Within DFT (r2SCAN), Ti5Pt (Cmmm, orthorhombic) is found to have an enthalpy of formation of -0.38 eV atom⁻¹.

Within optB86b-vdW, Zr4AuAg (P4/mmm) is found to have a density of states within about 0.2 eV of the Fermi energy of 0.614 states/eV per atom.

Within DFT (LDA), the CdHg4ZnS6(010) surface (Cm, monoclinic) (18.4 Å film) is found to have an ionization potential of 5.91 eV.

CdGa2HfO6 (P-3m1, trigonal) was studied in hybrid DFT (HSE06), where its enthalpy of formation equals -2.16 eV atom⁻¹.

Within r²SCAN+rVV10, C_i (q = 0) in MoCr2 (P6_3/mmc, hexagonal) (36-atom cell, Cr-rich) is found to have a formation enthalpy of 0.20 eV.

Bi_Se in WSSe (P-6m2, hexagonal) (25% Bi) was studied in rev-vdW-DF2, where its computed energy gap between occupied and unoccupied states equals 0.000 eV.

Within DFT (PBEsol), Cu_Co (site 2 of 3) in Y2FeCo3Si4 (P-4m2, tetragonal) (1 in 12) is found to have a substitution energy of 1.00 eV.

Within PET-OMat-S (machine-learned potential), MgZrCo2 (Fm-3m, cubic) is found to have a polycrystalline shear modulus in the Voigt-Reuss-Hill approximation of 66.86 GPa, an E_Hill of 170.9 GPa, an elastic tensor component C11 of 211.2 GPa, an elastic tensor component C12 of 86.67 GPa, an elastic tensor component C44 of 70.12 GPa and a Voigt-Reuss-Hill Poisson ratio ν_VRH of 0.278.

the HfIrIn(10-10) surface (P-62m, hexagonal) (22.1 Å film) was studied in r²SCAN+SOC, where its computed energy band gap equals 0.00 eV.

As_Se in Sr2Mn2OSe2F2 (I4/mmm, tetragonal) (1 in 8) was studied in DFT (PBEsol), where its computed energy gap between occupied and unoccupied states equals 0.000 eV and its computed largest Eg near the Fermi energy equals 0.399 eV.

LaIrZn (P-6m2) was studied in PET-OMat-S (machine-learned potential), where its elastic tensor component C11 equals 125.3 GPa, its elastic tensor component C12 equals 136.1 GPa, its elastic tensor component C13 equals 57.10 GPa, its elastic tensor component C33 equals 101.0 GPa and its elastic tensor component C44 equals 22.66 GPa.

Ti_Cu in CuO (P4_2/mmc, tetragonal) (1 in 16) was studied in DFT (r2SCAN) (remark: doubtful: the cells may be in different spin or electronic states, so their differences needn't come from the stated change), where its net spin magnetisation per cell equals 1.625 Bohr magnetons.

Within SCAN+rVV10, In substituting for Hf in Sr2HfPtO6 (C2/m) (1 in 4) is found to have a highest spin moment of any atom of 0.125 Bohr magnetons.

The (110) surface of RuIrCuAl (P4mm) (6.1 Å film) was studied in DFT (LDA) (remark: doubtful: it includes the strain energy of another functional's geometry), where its surface formation energy equals 2.72 J/m^2.

Within HISS, the Cd4HgSeTe4(010) surface (Cm, monoclinic) (9.1 Å film) is found to have a computed energy band gap of 2.18 eV.

I_S (site 4 of 4) in 8H-ZnS (P6_3mc, hexagonal) (3.12% I) was studied in r²SCANh, where its computed energy gap between occupied and unoccupied states equals 0.000 eV.

Within PBEsol+DMFT, Co2PtNi4 (Imm2, orthorhombic) is found to have a computed energy band gap of 0.00 eV.

Within DFT (r2SCAN), Mn_Mg in Mg2PdZn5 (I4/mmm, tetragonal) (1 in 8) (remark: doubtful: the k-mesh, or the interpolation on it, may be too coarse) is found to have a lattice constant a of 5.535 Å and a c-axis lattice parameter of 7.877 Å.

Within DFT (PBEsol), Ni_Te (q = 0) in CuNi2TeO6 (R3, rhombohedral) (40-atom cell) is found to have a density of states within about 0.4 eV of the Fermi energy of 0.538 states/eV per atom, a spin polarisation near the Fermi level of -44.64 %, a net spin magnetisation per cell of 5.988 Bohr magnetons and a highest spin moment of any atom of 1.394 Bohr magnetons.

V_S (q = 0) (site 1 of 8) in NbW2SnS8 (P3m1, trigonal) (36-atom cell) was studied in mBEEF, where its density of states within about 0.4 eV of the Fermi energy equals 0.267 states/eV per atom.

Within r²SCAN+rVV10, the Ag2CrGaF8(010) surface (Cmmm, orthorhombic) (7.6 Å film) is found to have a highest spin moment of any atom of 2.534 Bohr magnetons.

A neutral In vacancy (14-fold site) in Rh2In5 (C2/m) (28-atom cell, Rh-rich) was studied in r²SCAN+D3(BJ)-ATM (remark: doubtful: it includes the strain energy of another functional's geometry), where its formation enthalpy equals 0.85 eV.

Within DFT (r2SCAN), Te substituting for Ti in cubic SrTiO3 (Pm-3m) (1 in 7) is found to have a substitution energy of 8.90 eV.

Li2BaSiTe4 (I-42m, tetragonal) was studied in DFT (PBEsol), where its mean atomic volume equals 30.3 A^3/atom.

the MgSc6Ir5(001) surface (Immm, orthorhombic) (20.6 Å film) was studied in hybrid DFT (HSE06), where its computed energy band gap equals 0.00 eV.

β-MoSi2 (P6222) was studied in vdW-DF3-opt1, where its mean atomic volume equals 13.5 A^3/atom. Experiment gives MoSi2 (I4/mmm) a volume of 13.42 Å³/atom (diffraction).

Within DFT (PBEsol), V_Ca (q = 0) in Ca3InN3 (P6_3/m, hexagonal) (28-atom cell, from the pure elements) (remark: doubtful: the cell isn't fully relaxed) is found to have a formation enthalpy of 4.64 eV.

Within r²SCAN+D3(BJ), a sheet of WMo2S5Te (Cm, monoclinic) (3 layers) is found to have a cleavage energy Ecl of 0.51 J/m^2.

the SrMnF6(11-20) surface (R-3m, rhombohedral) (10.7 Å film) was studied in hybrid DFT (HSE06), where its ionization potential equals 10.71 eV.

Within DFT (r2SCAN), the (110) surface of V3Mo (Cmcm) (14.6 Å film) is found to have a density of states within about 0.2 eV of the Fermi energy of 1.246 states/eV per atom.

The (110) surface of Rb2NaCrF6 (Fm-3m) (11.9 Å film) was studied in hybrid DFT (HSE06), where its electron affinity (EA) equals 1.74 eV.

the HgTl(110) surface (Pm-3m, cubic) (8.0 Å film) was studied in PET-OMat-S (machine-learned potential), where its surface formation energy equals 0.18 J/m^2.